First-principles data

r²SCAN predicts that CaBiVO₅ (P-1) has a computed minimum direct band gap of 3.19 eV and a computed SOC-corrected band gap of 3.07 eV.
HSE predicts that Cu₂Co₃O₈ (P-1) has a computed minimum direct band gap of 0.79 eV.
HSE gives C₁₄H₁₃O₅P (P-1) a computed minimum direct band gap of 3.74 eV and a computed SOC-corrected band gap of 3.73 eV.
HSE gives C₁₆H₁₉NO₃ (P-1) a computed minimum direct band gap of 4.86 eV and a computed SOC-corrected band gap of 4.81 eV.
GW (G0W0@r²SCAN) predicts that ScGaO₃ (C2/c) has a computed minimum direct band gap of 6.06 eV, a renormalisation factor Z at the valence-band maximum of 0.77, a quasiparticle weight at the conduction band minimum of 0.83, a computed SOC-corrected band gap of 5.92 eV and a computed smallest same-k valence-to-conduction gap with SOC of 6.06 eV.
HSE predicts that RhPBr₂ (P3m1) has a computed minimum direct band gap of 2.69 eV, a computed SOC-corrected band gap of 1.69 eV and a computed smallest same-k valence-to-conduction gap with SOC of 2.61 eV.
HSE gives Gd₂GeCl₂ (P-3m1) a computed minimum direct band gap of 0.45 eV.
r²SCAN predicts that K3NaF6 (C2/c) has a computed minimum direct band gap of 1.10 eV.
r²SCAN+rVV10 gives Ba₃GeSe₄ (Pmn2₁) a computed minimum direct band gap of 2.26 eV.
HSE gives C₁₄H₂₈CuN₂O₁₂S₂ (P-1) a computed minimum direct band gap of 3.51 eV.
r²SCAN+rVV10 gives ordered Rb₂Se₀.₅S₀.₅ (R-3m) a computed minimum direct band gap of 2.33 eV.
HSE gives C12H16O7 (P-1) a computed minimum direct band gap of 5.15 eV and a computed SOC-corrected band gap of 5.12 eV.
HSE gives gaspéite (nickelous carbonate) a computed minimum direct band gap of 5.41 eV.
HSE gives La₄TiO₄Se₄ (C2/m) a computed minimum direct band gap of 1.51 eV and a computed SOC-corrected band gap of 1.43 eV.
r²SCAN gives NaSrCrH₆ (F-43m) a computed minimum direct band gap of 3.25 eV.
HSE predicts that PbBiNpO₆ (P4₂nm) has a computed minimum direct band gap of 2.15 eV, a computed SOC-corrected band gap of 1.87 eV and a computed smallest same-k valence-to-conduction gap with SOC of 2.03 eV.
HSE gives Fr2Li2SiO4 (P-1) a computed minimum direct band gap of 4.81 eV, a computed SOC-corrected band gap of 4.66 eV and a computed smallest same-k valence-to-conduction gap with SOC of 4.79 eV.
r²SCAN+U gives K₂NaCo(NO₂)₆ (Fm-3) a computed minimum direct band gap of 3.15 eV.
HSE gives C36H38N4O2 (C2) a computed minimum direct band gap of 3.44 eV and a computed SOC-corrected band gap of 3.42 eV.
r²SCAN gives RaHf(AsO₄)₂ (C2/m) a computed minimum direct band gap of 4.89 eV and a computed SOC-corrected band gap of 4.85 eV.
HSE gives HoTe2O5Cl (P-1) (remark: 4f levels left out) a computed minimum direct band gap of 4.00 eV, a computed SOC-corrected band gap of 3.95 eV and a computed smallest same-k valence-to-conduction gap with SOC of 3.95 eV.
HSE predicts that TbVO4 (I41/amd) (remark: 4f levels left out) has a computed minimum direct band gap of 4.49 eV.
r²SCAN+rVV10 gives C19H31ClN2O (P1) a computed minimum direct band gap of 4.65 eV.
HSE predicts that Fe₃Cr₂Sb(PO₄)₆ (P1) has a computed minimum direct band gap of 1.75 eV and a computed SOC-corrected band gap of 1.74 eV.
HSE gives KLiAl₂Cl₈ (R-3) a computed minimum direct band gap of 7.01 eV and a computed SOC-corrected band gap of 6.95 eV.
HSE gives Ra4LaIr3O12 (C2/m) a computed minimum direct band gap of 1.31 eV.
r²SCAN predicts that Sr₃GaRhO₆ (R-3c) has a computed minimum direct band gap of 2.82 eV.
HSE gives monazite-type yttrium(III) phosphate a computed minimum direct band gap of 7.63 eV and a computed SOC-corrected band gap of 7.62 eV. When YPO4 (I41/amd) is measured, the optical gap is 8.55 eV (powder, 7 K, exciton peak in VUV luminescence excitation spectrum) and the band gap is 8.1 eV.
HSE gives BaZr(AsO₄)₂ (C2/m) a computed minimum direct band gap of 5.73 eV and a computed SOC-corrected band gap of 5.73 eV.
HSE gives SrCu(HF₂)F₄ (P-1) a computed minimum direct band gap of 4.00 eV and a computed SOC-corrected band gap of 3.91 eV.
HSE predicts that Li₆CaCl₈ (Fm-3m) has a computed minimum direct band gap of 7.39 eV and a computed SOC-corrected band gap of 7.35 eV.
HSE gives calcium tantalum oxynitride (P2₁/c) a computed minimum direct band gap of 2.41 eV, a computed SOC-corrected band gap of 2.32 eV and a computed smallest same-k valence-to-conduction gap with SOC of 2.32 eV. When CaTaO2N (Pnma) is measured, the optical gap is 2.4 eV (powder, diffuse reflectance onset). When CaTaO2N (orthorhombic perovskite, Pnma) is measured, the band gap is 2.4 eV (powder, diffuse reflectance).